Simulation summary

Measurements on BaSnO3 (Pm-3m) find a = 4.116 Å (cubic perovskite).
Q: What does RPBE give for perovskite BaSnO3?
A: The lattice parameter along the a axis is 4.215 angstrom.

In the lab, AlP (F-43m) shows a zone-centre TO phonon of 54.5 meV, or 440 cm⁻¹ (zincblende).
Task: estimate the DFT-r2SCAN result for zinc-blende AlP (F-43m).
Answer: transverse optical phonon frequency at the Γ point 439 1/cm

Task: estimate the BLYP result for monoclinic perovskite BiMnO3 (C2/c) (remark: the highest polar mode's).
Answer: transverse optical phonon frequency at the Γ point 559 1/cm

Q: What does HSE06+D3 give for C15 Laves phase CeIr2?
A: The V/N is 17 Å^3/atom.

When GdRu2 (P63/mmc) is measured, the formation enthalpy is -65.1 kJ/mol, or -0.2249 eV/atom (powder, direct synthesis calorimetry).
Task: estimate the BEEF-vdW result for MgZn2-type GdRu2.
Answer: E_form -0.3 eV atom⁻¹

Measurements on FeAl (Pm-3m) find a volume of 12.32 Å³/atom (diffraction).
Task: estimate the AM05 result for FeAl (Pm-3m).
Answer: V/N 12 Å^3/atom

Measurements on Ca5(PO4)3F (P63/m) find a volume of 12.47 Å³/atom (diffraction).
Q: What does DFT (LDA) give for fluorapatite (Ca5(PO4)3F)?
A: The V/N is 12 Å^3/atom.

Task: estimate the r2SCAN0 result for monoclinic K2Mo3O10 (C2/c).
Answer: electronic part of the relative permittivity (ε_el) 2.92

Measurements on CuO (C2/c) find a volume of 10.13 Å³/atom (diffraction).
Task: estimate the LAK result for monoclinic CuO.
Answer: V/N 11 Å^3/atom

Measurements on BeCl2 (Ibam) find a formation enthalpy of -489.9 kJ/mol (α', 298 K).
Task: estimate the revTPSS result for alpha-BeCl2 (remark: it relaxed far from the starting structure).
Answer: E_form -1.5 eV atom⁻¹

Q: What does LAK give for monoclinic Rb5Li6B11O22 (C2) (on the r2SCAN structure)?
A: The calculated band-gap energy is 4.8 eV.

Experiment gives Li3N (P6/mmm) a band gap of 2.2 eV (300 K).
Task: estimate the HSEsol result for Li3N (P6/mmm).
Answer: calculated band-gap energy 2.0 eV

Measurements on Bi2Te3 (R-3m) find a longitudinal speed of sound of 2.8 km/s (polycrystal, 300 K, resonant ultrasound), a transverse speed of sound of 1.55 km/s (polycrystal, 300 K, resonant ultrasound) and a Debye temperature of 165 K (from elastic constants, ultrasound).
Q: What does vdW-DF3-opt2 give for rhombohedral Bi2Te3?
A: The longitudinal velocity of sound is 2.70 km s⁻¹, the transverse sound velocity v_t is 1.58 km s⁻¹ and the θ_D is 154 K.

Q: What does revPBE give for NaCrSi2O6 (C2/c)?
A: The E_form is -2.3 eV atom⁻¹.

When BiFeO3 (R3c) is measured, the ordered moment is 3.9 μB (for Fe, give or take 0.2, including the spin that spreads onto neighbouring oxygen, at 5 K, by inelastic neutron scattering, on a single crystal).
Q: What does DFT-PBEsol give for rhombohedral BiFeO3 (R3c)?
A: The spin moment per Fe atom is 3.39 μB.

As measured, SrCrO4 (P21/c) has a formation enthalpy of -1435 kJ/mol, or -2.479 eV/atom (monoclinic).
Task: estimate the optB86b-vdW result for monoclinic SrCrO4 (P21/c).
Answer: E_form -2.6 eV atom⁻¹

Task: estimate the PBE+D3 result for Nb2CAs MAX phase.
Answer: C33 355 GPa, C44 185 GPa and C66 118 GPa

In experiments on Fe4O5 (Cmcm), the volume is 9.94 Å³/atom (diffraction).
Q: What does r2SCAN+D4 give for orthorhombic Fe4O5 (Cmcm)?
A: The V/N is 10 Å^3/atom.

Experiment gives BiOI (P4/nmm) a smallest direct gap of 1.94 eV (298 K, optical absorption).
Task: estimate the r2SCANh result for matlockite-type BiOI (on the r2SCAN+rVV10 structure).
Answer: calculated minimum direct energy gap 2.73 eV

Experiment gives Na2S2 (R-3m) a volume of 26.23 Å³/atom (diffraction).
Task: estimate the DFT-r2SCAN result for β-Na2S2.
Answer: V/N 22 Å^3/atom

As measured, NaNO2 (Imm2) has a bulk modulus of 21.9 GPa (single crystal, diamond-anvil single-crystal XRD).
Task: estimate the r2SCAN+rVV10 result for ferroelectric NaNO2.
Answer: bulk modulus B_0 34 GPa

Experimentally, SrO (Fm-3m) has a formation enthalpy of -592 kJ/mol (298 K, Kubaschewski thermochemical tables).
Task: estimate the PET-OMat (a learned potential that was trained on PBE), at its own relaxed structure and not DFT's result for rock-salt SrO.
Answer: E_form -2.7 eV atom⁻¹

Task: estimate the AM05 result for alpha-BaZn2As2 (Pnma).
Answer: E_form -0.7 eV atom⁻¹

Task: estimate the PBE+D3 result for scheelite-type EuWO4 (remark: D3 may have made this false).
Answer: V/N 14 Å^3/atom

Q: What does RPBE give for monoclinic MnB4 (P21/c)?
A: The spin moment per Mn atom is 0.00 μB.

In the lab, AgNbO3 (Pbcm) shows a band gap of 2.8 eV (polycrystal, UV-vis absorption).
Q: What does DFT-HSE06 give for orthorhombic AgNbO3 (Pbcm)?
A: The calculated minimum direct energy gap is 3.38 eV.

In the lab, TiNi (Pm-3m) shows a C44 of 40 GPa (B2).
Q: What does DFT-PBE give for B2 TiNi?
A: The C33 is 180 GPa, the C44 is 48.7 GPa and the C66 is 48.7 GPa.

Task: estimate the BLYP result for delafossite CuGaO2 (remark: the highest polar mode's).
Answer: transverse optical phonon frequency at the Γ point 561 1/cm

In experiments on GdPdBi (F-43m), a = 6.68 Å (single crystal, XRD on crystal facets).
Task: estimate the HSE06+D3 result for cubic GdPdBi (F-43m).
Answer: lattice parameter along the a axis 6.591 angstrom

Experimentally, TiTe2 (P-3m1) has a formation enthalpy of -50.9 kcal/mol.
Task: estimate the HSE06+D3 result for 1T-TiTe2 (P-3m1).
Answer: E_form -0.8 eV atom⁻¹

Experimentally, ThN (Fm-3m) has a formation enthalpy of -93.5 kcal/mol (single crystal, 298 K).
Task: estimate the PBE0 result for rock-salt ThN (Fm-3m).
Answer: E_form -1.6 eV atom⁻¹

In the lab, CdS (F-43m) shows a formation enthalpy of -148 kJ/mol (give or take 0.022, at 298 K, by oxide melt solution calorimetry).
Q: What does DFT-PBE give for zinc-blende CdS?
A: The E_form is -0.7 eV atom⁻¹.